Relaxed structures from a DFT study of interstitial H in GaN (P63mc)

They can include metastable forms and reference structures, such as a clean host or a free molecule. Learned potentials proposed many of the starting structures, and made any amorphous part.

A periodic cell (Ga36HN36, charge +1), relaxed in r2SCAN with forces of up to 0.11 eV/Å left:
73
Lattice="9.5516 0 0 4.7758 8.2719 0 0 0 10.3689" pbc="T T T"
N 3.183 1.836 1.928
N 6.369 1.836 1.929
N 9.553 1.832 1.934
N 4.777 4.56 1.908
N 7.962 4.594 1.927
N 11.143 4.595 1.927
N 6.37 7.347 1.92
N 12.732 7.348 1.918
N 9.551 7.356 1.933
Ga 4.775 6.39 2.414
Ga 1.597 0.918 2.558
Ga 4.776 0.921 2.565
Ga 7.956 0.918 2.557
Ga 3.174 3.671 2.553
Ga 6.38 3.671 2.553
Ga 9.552 3.673 2.563
Ga 7.963 6.431 2.558
Ga 11.139 6.431 2.558
H 4.763 7.562 4.144
N 1.602 0.92 4.524
N 4.782 0.937 4.519
N 7.964 0.915 4.523
N 3.192 3.715 4.511
N 6.371 3.714 4.51
N 9.557 3.672 4.517
N 7.984 6.431 4.514
N 11.126 6.43 4.515
N 4.775 6.579 4.473
Ga 9.557 1.848 5.173
Ga 3.196 1.861 5.157
Ga 6.367 1.861 5.156
Ga 4.781 4.56 5.167
Ga 7.982 4.601 5.165
Ga 11.132 4.6 5.166
Ga 6.503 7.386 5.235
Ga 9.555 7.37 5.16
Ga 12.602 7.384 5.241
N 9.552 1.841 7.116
N 3.187 1.853 7.105
N 6.365 1.853 7.104
N 4.776 4.63 7.091
N 7.963 4.603 7.111
N 11.141 4.603 7.111
N 6.38 7.362 7.142
N 9.551 7.364 7.109
N 12.724 7.363 7.146
Ga 3.178 3.688 7.748
Ga 6.373 3.688 7.749
Ga 1.596 0.943 7.764
Ga 4.776 0.929 7.754
Ga 7.956 0.944 7.765
Ga 9.552 3.679 7.758
Ga 7.977 6.433 7.771
Ga 11.125 6.433 7.772
Ga 4.777 6.454 7.764
N 1.599 0.932 9.708
N 4.782 0.927 9.705
N 7.964 0.932 9.709
N 3.188 3.685 9.696
N 6.375 3.685 9.696
N 9.557 3.681 9.706
N 4.781 6.443 9.711
N 7.971 6.438 9.711
N 11.142 6.439 9.712
Ga 3.192 1.847 10.34
Ga 6.371 1.848 10.341
Ga 9.557 1.846 10.348
Ga 4.781 4.591 10.316
Ga 7.969 4.601 10.342
Ga 11.146 4.601 10.342
Ga 6.384 7.366 10.327
Ga 12.73 7.366 10.326
Ga 9.556 7.363 10.35
